Computed values

When ordered CdS$_{0.2}$Te$_{0.8}$ (R3m, rhombohedral) (+1.6% strain along [1$\bar{1}$00], no Poisson relaxation) is calculated with HSE, the calculated band gap E$_g$ is 1.10 eV. We ran GGA-PBEsol on Pb$_3$Hg$_2$Se$_5$ (R3m, rhombohedral) and found that its calculated band gap E$_g$ is 0.31 eV. We ran MVS on Sb$_4$GaNAs$_4$ (I$\bar{4}$, tetragonal) (same cell size and shape as In$_4$GaNAs$_4$) and found that its calculated band gap E$_g$ is 0.00 eV. Experiment gives ZrSe2 (1T, P-3m1) a band gap of 1.1 eV. We ran LDA on ZrSe$_2$ (R$\bar{3}$m, rhombohedral) and found that its calculated band gap E$_g$ is 0.18 eV. When NaLiAg2HfS4 (P-42m) (+1% biaxial strain in the (001) plane) is calculated with evGW0@r2SCAN, the calculated band gap E$_g$ is 3.12 eV. When MgHfF$_6$ (Fm$\bar{3}$m, cubic) is calculated with GGA-PBEsol, the calculated band gap E$_g$ is 7.56 eV. When FeCN2 (R-3m) is calculated with PBEsol+SOC, the calculated band gap E$_g$ is 0.00 eV. When Rb2AcYS4 (P2/m) (on the lattice of Rb2AcYSe4) is calculated with rMGGAC, the calculated band gap E$_g$ is 3.41 eV. When Ru$_2$RhNiAl$_4$ (Pmm2, orthorhombic) (uniaxial [100] strain of -1%) is calculated with HISS, the calculated band gap E$_g$ is 0.00 eV. We ran HSE on MgAuZn (Imma, orthorhombic) and found that its calculated band gap E$_g$ is 0.00 eV. In experiments on In0.4Ga0.6N (alloy, P63mc), the band gap is 2.05 eV (film, optical transmission). We ran HISS+SOC on ordered In$_{0.4}$Ga$_{0.6}$N (I$\bar{4}$m2, tetragonal) and found that its calculated band gap E$_g$ is 2.36 eV. When PoCl (C2/m, monoclinic) is calculated with rev-vdW-DF2, the calculated band gap E$_g$ is 0.41 eV.